[PBE] titanium sulfide (TiS₂), indium substitutional on titanium in a sheet, 1 in 12: work function = 6.11 eV
[r²SCAN] lanthanum platinum silicide (LaPt₂Si₂) (space group P4/nmm), (110) face, 6.4 Å film: work function = 3.89 eV
[rev-vdW-DF2] body-centered cubic W, (110) face, 6.7 Å film: work function = 5.08 eV [experiment: work function 5.25 eV (bcc, single crystal, (110) face, field emission retarding potential)]
[PBEsol] L10 CuNi (space group P4/mmm), (110) surface, 8.7 Å film: work function = 5.00 eV
[HSE03] Pb2SeTe (space group R-3m), (11-20) surface, 6.6 Å film (remark: doubtful: the step to a band edge, which was taken from another method's bands, may not hold here): work function = 4.45 eV
[PBE+D3(BJ)] Mg₂SiSe₆S (space group R3), two-dimensional structure, 3 layers (remark: doubtful): work function = 5.02 eV
[vdW-DF2] WGeSi (space group Cmmm), (100) face, 9.3 Å film: work function = 4.44 eV
[PBEsol] titanium selenide (TiSe) (space group Pnma), (100) face, 9.6 Å film (remark: doubtful: the cells may differ in a second way, such as a distortion that only some of them made, so their differences needn't come from the stated change): work function = 4.73 eV
[PBE] cobalt nickel silicide (Co₂NiSi₆) (space group P3̄m1), (101̄0) face, 9.8 Å film: work function = 4.92 eV
[LDA] intermetallic NiAl₂ (space group Immm), (001) face, 4.0 Å film: work function = 4.02 eV
[LDA] intermetallic NiCu₆ (space group C2/m), (100) face, 4.1 Å film: work function = 5.08 eV
[PBE] Pd₂BC₂ (space group I4/mmm), (110) face, 8.2 Å film: work function = 4.98 eV
[PBE] intermetallic Ni₂Cu₃ (space group Immm), (001) face, 19.0 Å film: work function = 4.52 eV
[r²SCAN] tantalum niobium phosphide (Ta₂NbP₃) (space group P6̄2m), (101̄0) face, 9.9 Å film: work function = 4.29 eV
[LDA] hexagonal close-packed Ti, (0001) face, 4.6 Å film: work function = 4.46 eV [experiment: work function 4.6 eV ((0001) face)]
[PBEsol] intermetallic PtNi₂CuAl₆ (space group P3m1), (112̄0) face, 8.2 Å film: work function = 4.78 eV
[LDA] indium selenide (InSe) (space group Pnnm), (010) face, 22.2 Å film: work function = 4.39 eV [experiment: InSe (R3m): work function 4.5 eV ((001) face, XPS secondary-electron cutoff)]
[PBEsol] CrB-type ZrPt, (001) face, 10.7 Å film: work function = 4.13 eV
[r²SCAN] Li6AgZn (space group R-3m), (10-10) surface, 6.5 Å film: work function = 2.85 eV
[PBEsol] theta-TaN (space group P6̄m2), (112̄0) face, 8.8 Å film: work function = 4.50 eV [experiment: TaN (phase not stated): work function 4.3 eV (film, approximate, gate metal)]
[r²SCAN] RuNiSi4, (101) film, about 13 Å thick ({111} on the underlying cubic axes): work function = 5.14 eV
[BLYP] ruthenium silicide (Ru₅Si₃) (space group Pbam), (100) face, 13.0 Å film: work function = 4.00 eV
[PBEsol] rocksalt HfN, (001) face, 11.3 Å film: work function = 2.37 eV [experiment: HfN (Fm-3m): work function 3.7 eV]
[PW91] AgCuIn4, (100) film, about 10 Å thick: work function = 3.99 eV